Simulation summary

EAM (force field) predicts that cubic NiPd in Pm-3m has a volume of 13.3 Å³ per atom.
GGA-PBEsol gives monoclinic Th2FeS5 in C2/c (without spin polarization) a volume of 20.0 Å³ per atom.
GGA-PBE predicts that Er2MnB4 in Ibam has a volume of 14.9 Å³ per atom.
GGA-PBE predicts that C15 ZrFe2 in Fd-3m has a volume of 14.4 Å³ per atom. When it is measured, the volume is 14.83 Å³/atom (diffraction).
PET-OMat-S (machine-learned potential) gives monoclinic WCrB8 in C2/m (+0.8% isotropic strain within the (010) plane) a volume of 8.2 Å³ per atom.
PET-OMat-S (machine-learned potential) gives Zn4SnSiO8 in F-43m a volume of 11.1 Å³ per atom.
GGA-PBEsol gives HfSn3S8 in Cmmm (at 1.5 GPa) a volume of 21.8 Å³ per atom.
GGA-PBE gives YMn6Sn6 in P6/mmm (+2.4% uniaxial strain along [0001]) a volume of 18.1 Å³ per atom.